Calculated properties

When PtBaNa in P6$_3$/mmc is calculated with GGA-PBE, the theoretical density is 6.75 g cm⁻³, the E$_{hull}$ (compound itself excluded from the hull) is 174 meV atom⁻¹, the atomization energy per atom is 3.19 eV/atom and the DOS at E$_F$ is 0.77 per eV per atom.
We ran a hybrid's calculation of manganese's light (HSE06 ΔSCF on r²SCAN+U's structure, scaled to measurement) on lime (calcia) and found that its photon energy of Mn(II) emission is 2.10 eV.
When TlOCl in P4/nmm is calculated with r²SCAN+rVV10, the magnetization M is 0.00 μB/atom.
When NaLi3Cl4 in Pm-3m is calculated with r²SCAN, the magnetization M is 0.00 μB/atom.
We ran PBEsol on Si: the Si(001) surface with 1 C, 1 Ge and 1 H added, structure 01dade and found that its E − E$_{start}$ is -0.33 eV.
When the (0001) facet of Ac$_2$KTe$_3$ in P-3m1 is calculated with r²SCAN, the E$_{vac}$ − E$_F$ is 0.97 eV.
When Cs$_2$GeCl$_6$ (caesium hexachlorogermanate) in Fm-3m is calculated with HSE, the theoretical lowest direct bandgap is 3.41 eV.
We ran r²SCAN on ordered Ca$_2$SbBr$_{0.5}$Cl$_{0.5}$ in I-4m2 and found that its mean atomic volume is 30.7 Å^3/atom.